r²SCAN+U run on AlCrSbO6 (P42nm, No. 102) finished: magnetization M = 0.00 μB/atom
r²SCAN+rVV10 run on Rb2BiAs (P212121, No. 19) finished: formation energy = -0.48 eV per atom
DFT-r2SCAN run on Li3TaO4 (P2/c, No. 13) finished: volume = 9.3 Å3/atom; vs measured: volume 9.40 Å³/atom (diffraction)
DFT-PBEsol run on Heusler MgNi2Sn finished: volume = 14.1 Å3/atom; vs measured: volume 14.17 Å³/atom (diffraction)
DFT-PBE run on ThCr2Si2-type PrCo2Si2 finished: modulus of rigidity = 84.8 GPa, E = 209 GPa
DFT-r2SCAN run on IrB (Cmcm, No. 63), non-spin-polarized finished: modulus of rigidity = 82 GPa, E = 219 GPa
DFT-r2SCAN run on TbPd4Cd3 (P4/mmm, No. 123) finished: mass density = 10.67 g/cm^3, density of states at the Fermi level = 0.368 per eV per atom
DFT-PBE run on Sr3Re2O9 (R-3m, No. 166) finished: mass density = 7.12 g/cm^3, energy above the convex hull of competing phases = 20 meV per atom, E_coh = 5.76 eV per atom, density of states at the Fermi level = 0.33 per eV per atom
DFT-r2SCAN run on KPt3CuAg (P6/mmm, No. 191) finished: volume = 18.4 Å3/atom
r²SCAN with independent particles and HSE06's gap, where absorption reaches 1 per μm run on ilmenite-type CuVO3 (R-3, No. 148), gap: HSE06, wavelength: 589, thickness: 500 (remark: by direct transitions alone, 0.03 eV above the indirect gap) finished: photon energy at which the absorption coefficient reaches 1 μm⁻¹ = 1.49 eV
DFT-r2SCAN run on ScMn6GaGe5 (P-6m2, No. 187) finished: maximum on-site magnetic moment = 2.54 μB, saturation magnetic polarisation J_s = 0.00 T, abs((N_↑ − N_↓)/(N_↑ + N_↓)) at E_F = 0.0 %, energy advantage of parallel spin alignment over the best alternative arrangement = -10 meV per magnetic atom
r²SCAN+rVV10 run on BiRhCl6 (R-3, No. 148) finished: mass density = 4.60 g/cm^3, energy above the convex hull of competing phases = 66 meV per atom, E_coh = 3.04 eV per atom